DFT results

[HSE] As2 Be2 Mg1 (P-3m1): calculated energy gap = 0.96 eV
[r²SCAN] Fe (Im-3m), non-spin-polarized: calculated energy gap = 0.00 eV; vs observed: Fe (Im-3m): band gap = 0 eV (a metal, no gap)